Computed values

SCAN run on tetragonal PbBi2Ta2O9 finished: V/N = 13.4 Å^3/atom
DFT (PBEsol) run on TaP (space group I41md) finished: V/N = 15.4 Å^3/atom
DFT (PBEsol) run on tetragonal Li3NbO8 (space group I-42m) finished: V/N = 10.5 Å^3/atom
CHGNet 0.3.0 (machine-learned potential) run on tetragonal Ni3Pt4Cu (space group P4/mmm), at 2.5 GPa finished: V/N = 13.3 Å^3/atom
PET-MAD-S 1.6 (machine-learned potential) run on Ag3Al5 (space group Cm) finished: V/N = 16.3 Å^3/atom
SevenNet-0 (machine-learned potential) run on Pt3In (space group I4/mmm), +1.6% uniaxial strain along [110] (remark: doubtful: it relaxed to a cell whose proportions differ from the given one's by over 8%) finished: V/N = 16.8 Å^3/atom; vs lab value: unstrained Pt3In (Pm-3m): volume 15.86 Å³/atom (diffraction)
r2SCAN meta-GGA run on monoclinic Y5Pt4 (space group C2/m) finished: V/N = 24.1 Å^3/atom
r2SCAN+rVV10 run on Mo3Se2S2Te2 (space group Cm), at 4.5 GPa finished: V/N = 19.7 Å^3/atom